Calculated properties

Calculations on delafossite CuInO2 (space group R-3m) with DFT-PBEsol yield an elastic stiffness constant C33 of 336.6 GPa, an elastic stiffness constant C44 of 17.56 GPa, a νH of 0.376, a longitudinal sound speed in the polycrystalline material of 5.370 km s⁻¹, a speed of sound (shear waves, polycrystal) of 2.394 km s⁻¹ and an elastic-constant Debye temperature TD of 336.1 K. With DFT-PBEsol, we obtain for YAgCs2Cl6 (space group Fm-3m, no. 225) a calculated minimum vertical band gap of 4.045 eV. Calculations on antifluorite lithium sulfide (space group Fm-3m, no. 225) (biaxially strained by +2.4% in the (111) plane, cell otherwise fixed) with DFT-PBE yield an electron effective mass m* of 0.41 m_0. Experiment gives TiSb2 (I4/mcm) a volume of 21.42 Å³/atom (293 K, diffraction). Calculations on titanium diantimonide (space group I4/mcm, no. 140) with DFT-PBEsol yield a volume of 21.0 A^3/atom. Calculations on Cd3HgS4 (space group P-43m) with DFT-PBE yield a mixing energy relative to HgS and CdS in the F-43m structure of 2.573 meV per atom. With WC, we obtain for HfSiO4 (space group I41/amd) (at 3 GPa) (remark: doubtful) an electron effective mass m* of 3.30 m_0. Calculations on AgCNi3 (space group Pm-3m, no. 221) with DFT-PBE yield an electronic DOS in a window of about ±0.2 eV centered on the Fermi energy of 1.024 states/eV per atom and a highest spin moment of any atom of 0.000 Bohr magnetons. As measured, CdSe (F-43m) has a band gap of 1.7 eV (zincblende, 300 K). Calculations on zinc-blende CdSe (space group F-43m) with DFT-HSE06 yield a calculated minimum vertical band gap of 1.227 eV.